Q: What does r²SCAN+rVV10 give for cubic magnesium telluride in Pm-3n?
A: The formation energy from the elements is -0.89 eV atom⁻¹.
In experiments on MgTe (phase not stated), the formation enthalpy is -209.3 kJ/mol (298.15 K).

Task: estimate the r²SCAN+rVV10 result for monoclinic PmScSiO5 in P21/c (remark: 4f moments left out).
Answer: magnetic moment 0.00 μ_B/atom

Task: estimate the r2SCAN result for rhombohedral Fe2Ga3Al5 in R-3m.
Answer: calculated bandgap 0.00 eV

Task: estimate the r2SCAN result for rhombohedral beryllium silicon nitride in R-3m.
Answer: average volume per atom 7.0 Å3/atom
Measurements on BeSiN2 (Pna21) find a volume of 8.36 Å³/atom (diffraction).

Task: estimate the r²SCAN+rVV10 result for the (311) face of orthorhombic Th3IrH4O4 in Amm2.
Answer: specific surface energy 1.26 J/m^2

Task: estimate the r2SCAN result for the (100) surface of Mg3GePo4 in Pm-3m.
Answer: specific surface energy 0.23 J/m^2

Q: What does r2SCAN give for triclinic LaNbO in P-1?
A: The magnetic moment is 0.00 μ_B/atom.

Q: What does r2SCAN give for monoclinic BeMnF6 in C2?
A: The rigidity modulus is 26 GPa and the Young's modulus (Y) is 61 GPa.

Task: estimate the HSE06 with spin-orbit coupling result for orthorhombic RbKAuBi in Pbcm.
Answer: HSE06 band gap including spin-orbit coupling 1.37 eV, spin splitting at the top of the valence band with the HSE06 hybrid functional 0.000 meV, linear spin-splitting coefficient at the valence band maximum (HSE06) 0.00 eV Å, Rashba contribution to the spin texture at the valence band edge (HSE06) 0.00 %, HSE06 spin splitting at the conduction band minimum 0.000 meV and CBM k-linear spin-splitting strength (HSE06+SOC) 0.00 eV Å

Q: What does r2SCAN give for TaRh3Ge3 in P1?
A: The average volume per atom is 16.0 Å3/atom.

Q: What does r2SCAN give for monoclinic PrTb2ScFe8Si4C4 in C2/c?
A: The formation energy from the elements is -0.40 eV atom⁻¹.

Q: What does r2SCAN give for tetragonal Mn2FeAl2 in I4/mmm?
A: The site magnetic moment (max.) is 3.01 μ_B, the magnetisation μ0M is 0.00 T, the modulus of the electron spin polarization P(EF) is 0.00 % and the energy change from FM to the most stable non-FM ordering is -32 meV per magnetic atom.